Formula, Symmetry, System, Theory, Result, experiment
monoclinic Rb2Ti6O13, C2/m, "neutral O vacancy (V_O) (site 3 of 7), 42-atom cell", SOGGA, calculated widest band gap in the vicinity of the Fermi level 2.500 eV; calculated HOMO-LUMO gap 0.000 eV, -
monoclinic SbTeSe, C2/m, "Pb on the Sb site (Pb_Sb), 1 in 12", hybrid DFT (HSE06), calculated widest band gap in the vicinity of the Fermi level 0.432 eV; calculated HOMO-LUMO gap 0.000 eV, -
Ba2BiTaO6, R-3, -, hybrid DFT (HSE06), calculated widest band gap in the vicinity of the Fermi level 3.615 eV; calculated HOMO-LUMO gap 3.615 eV, "Ba2BiTaO6 (R-3): band gap 3.2 eV (film, 40 nm, optical absorption)"
trigonal CsLaPbF6, P3, "neutral H interstitial (H_i), 27-atom cell", DFT (LDA), calculated widest band gap in the vicinity of the Fermi level 4.027 eV; calculated HOMO-LUMO gap 0.000 eV, -
tetragonal KAcCl4, P4/mmm, "neutral K antisite on the Ac site (K_Ac), 24-atom cell", DFT (r2SCAN), calculated widest band gap in the vicinity of the Fermi level 5.396 eV; calculated HOMO-LUMO gap 0.000 eV, -
triclinic Ba2MnAs2O8, P-1, -, DD-r2SCANH, calculated widest band gap in the vicinity of the Fermi level 5.266 eV; calculated HOMO-LUMO gap 5.266 eV; maximum local spin moment 4.406 μB, -
Cd3ZnSSe3, P3m1, -, hybrid DFT (HSE06), calculated widest band gap in the vicinity of the Fermi level 1.589 eV; calculated HOMO-LUMO gap 1.589 eV, -
InMoO4F, C2/m, "P substituting for O (site 3 of 3), 1 in 16", r2SCAN+rVV10, calculated widest band gap in the vicinity of the Fermi level 1.418 eV; calculated HOMO-LUMO gap 1.418 eV, -